We ran HSEsol on a V(Nb)⁰ center in KNbO3 (space group Pm) (30 atoms per supercell) and found that its calculated widest gap near the Fermi level is 1.561 eV, its calculated gap between filled and empty levels is 1.172 eV, its net spin moment of the cell is 3 μB and its largest spin moment on one atom is 0.624 μB.
When an Al(i)⁰ center in In3AlO6 (space group R3) (40 atoms per supercell) is calculated with DFT (LDA), the calculated widest gap near the Fermi level is 1.106 eV and the calculated gap between filled and empty levels is 0.000 eV.
When a neutral Si interstitial in Ge5SiN8 (space group I-4) (28-atom cell) is calculated with DFT-PBEsol, the calculated widest gap near the Fermi level is 0.989 eV and the calculated gap between filled and empty levels is 0.989 eV.
We ran vdW-DF-cx on an As(S) center in wurtzite MgS (space group P6_3mc) (4.17% As-doped) and found that its calculated widest gap near the Fermi level is 2.392 eV and its calculated gap between filled and empty levels is 0.323 eV.
When a neutral Sn vacancy in vacancy-ordered double perovskite Cs2SnBr6 (space group Fm-3m) (36-atom cell) is calculated with HSE06@PBE (remark: doubtful: the run may have ended in a false, metastable or unconverged electronic or spin state), the calculated widest gap near the Fermi level is 1.676 eV, the calculated gap between filled and empty levels is 1.676 eV, the net spin moment of the cell is 4 μB and the largest spin moment on one atom is 0.534 μB.
When chalcopyrite AgInS2 (space group I-42d) is calculated with WC, the calculated widest gap near the Fermi level is 0.268 eV and the calculated gap between filled and empty levels is 0.268 eV. Experimentally, it has a band gap of 1.9 eV (chalcopyrite, 298 K, low-temperature form).
We ran DFT (r2SCAN) on a Sn(Na) center in rock-salt NaH (on 1 of 16 sublattice sites) and found that its calculated widest gap near the Fermi level is 1.976 eV and its calculated gap between filled and empty levels is 0.000 eV.
When an As(Se) center in MoSeTe (space group P-6m2) (on 1 of 8 sublattice sites) is calculated with DFT (LDA), the calculated widest gap near the Fermi level is 0.344 eV and the calculated gap between filled and empty levels is 0.000 eV.
We ran LAK on rutile TiO2 and found that its calculated widest gap near the Fermi level is 2.365 eV and its calculated gap between filled and empty levels is 2.365 eV. When it is measured, the band gap is 3.03 eV (rutile, direct forbidden).
We ran revPBE on a V(Ge)⁰ center in GeSiO4 (space group Cmmm) (24 atoms per supercell) (remark: doubtful: the moment doesn't fit the electron count, so bands are partly filled on this k-mesh) and found that its calculated widest gap near the Fermi level is 2.696 eV and its calculated gap between filled and empty levels is 0.000 eV.
We ran DFT-PBE on a neutral Cl-on-I antisite (3-fold site) in KICl2 (space group P21/c) (32-atom cell) and found that its calculated widest gap near the Fermi level is 2.026 eV and its calculated gap between filled and empty levels is 2.026 eV.
When a neutral Sc interstitial in Sc2O3 (space group R-3c) (40-atom cell) is calculated with DFT-PBEsol, the calculated widest gap near the Fermi level is 3.449 eV and the calculated gap between filled and empty levels is 0.000 eV. As measured, undoped Sc2O3 (Ia-3) has a band gap of 5.7 eV.
We ran DFT-PBE on a neutral O interstitial in Sc3In2N5 (space group C2/m) (30-atom cell) and found that its calculated widest gap near the Fermi level is 1.548 eV and its calculated gap between filled and empty levels is 1.548 eV.
We ran DFT (LDA) on NbFeP (space group F-43m) and found that its calculated widest gap near the Fermi level is 0.452 eV and its calculated gap between filled and empty levels is 0.452 eV.
We ran DFT (r2SCAN) on a sheet of Tl2O and found that its calculated widest gap near the Fermi level is 1.262 eV and its calculated gap between filled and empty levels is 1.262 eV.
When a V(Pb)⁰ center in rock-salt PbTe (space group Fm-3m) (32 atoms per supercell) is calculated with DFT (LDA), the calculated widest gap near the Fermi level is 0.509 eV and the calculated gap between filled and empty levels is 0.000 eV. When undoped PbTe (Fm-3m) is measured, the band gap is 0.3 eV (approximate).
We ran revPBE on a V(Sr)⁰ center in SrH2 (space group Fm-3m) (24 atoms per supercell) and found that its calculated widest gap near the Fermi level is 1.551 eV and its calculated gap between filled and empty levels is 0.000 eV.
When a V(Se)⁰ center in HfSSe (space group P2_1/m) (24 atoms per supercell) is calculated with r²SCAN+D3(BJ), the calculated widest gap near the Fermi level is 1.519 eV and the calculated gap between filled and empty levels is 0.000 eV.
When an I(Se) center (site 1 of 3) in Sn4S5Se3 (space group P1) (on 1 of 6 sublattice sites) is calculated with PBE+D3(BJ), the calculated widest gap near the Fermi level is 0.701 eV and the calculated gap between filled and empty levels is 0.000 eV. In the lab, undoped SnS1.25Se0.75 (alloy, P-3m1) shows an optical gap of 1.71 eV (300 K, piezoreflectance).
We ran DFT (r2SCAN) on an Al(Zn) center (site 1 of 3) in HgZn3Te4 (space group P3m1) (8.33% Al-doped) and found that its calculated widest gap near the Fermi level is 0.655 eV and its calculated gap between filled and empty levels is 0.000 eV.
We ran PW91 on a V(Mg)⁰ center (site 1 of 2) in Mg2TaMoO6 (space group R3) (40 atoms per supercell) (remark: not the ground state) and found that its calculated widest gap near the Fermi level is 0.444 eV and its calculated gap between filled and empty levels is 0.000 eV.
When TiSiC2 (space group P3m1) is calculated with TPSS, the calculated widest gap near the Fermi level is 0.793 eV and the calculated gap between filled and empty levels is 0.793 eV.
We ran HSE06@PBE on a neutral Zr vacancy (4-fold site) in Zr3Ge3N8 (space group R-3m) (28-atom cell) and found that its calculated widest gap near the Fermi level is 1.264 eV and its calculated gap between filled and empty levels is 1.061 eV.
We ran rev-vdW-DF2 on a B(i)⁰ center in BP (space group P-6m2) (36 atoms per supercell) and found that its calculated widest gap near the Fermi level is 0.245 eV and its calculated gap between filled and empty levels is 0.000 eV. In experiments on undoped BP (F-43m), the band gap is 2.0 eV (298 K).
We ran DFT-PBEsol on InAlO3 (space group R32) and found that its calculated widest gap near the Fermi level is 2.251 eV and its calculated gap between filled and empty levels is 2.251 eV.
When a P(S) center in SnS2 (space group I4_1/amd) (on 1 of 16 sublattice sites) is calculated with DFT-PBE, the calculated widest gap near the Fermi level is 0.380 eV and the calculated gap between filled and empty levels is 0.016 eV. When SnS2 (P-3m1) is measured, the band gap is 2.28 eV (single crystal, p-type, halogen-free vapor transport, 5% excess sulfur).
We ran HSE06@PBE on a Na(Ag)⁰ center (next to 6 Cl) in Ag2Na2Cl3Br (space group Pmm2) (biaxially strained by +2.4% in the (001) plane (ordered-cell indices), supercell of 32 atoms) and found that its calculated widest gap near the Fermi level is 3.716 eV and its calculated gap between filled and empty levels is 3.716 eV.
We ran DFT-PBE on a neutral Cd vacancy in spinel CdAl2O4 (space group Fd-3m) (28-atom cell) and found that its calculated widest gap near the Fermi level is 2.546 eV and its calculated gap between filled and empty levels is 0.000 eV.
We ran HSE03 on SiO2 (space group P6322) and found that its calculated widest gap near the Fermi level is 6.932 eV and its calculated gap between filled and empty levels is 6.932 eV. Measurements on SiO2 (amorphous) find a band gap of 8.9 eV (approximate).
When an As(N) center (site 3 of 6) in GaAlN2 (space group P1) (on 1 of 12 sublattice sites) is calculated with HSE06@PBE, the calculated widest gap near the Fermi level is 2.404 eV and the calculated gap between filled and empty levels is 2.404 eV.
We ran DFT (LDA) on an In(Zn) center in ZnWO4 (space group P2/c) (on 1 of 4 sublattice sites) and found that its calculated widest gap near the Fermi level is 2.832 eV and its calculated gap between filled and empty levels is 0.000 eV.
When InGa2AlP4 (space group P-4m2) is calculated with HSE06@PBE, the calculated widest gap near the Fermi level is 2.130 eV and the calculated gap between filled and empty levels is 2.130 eV.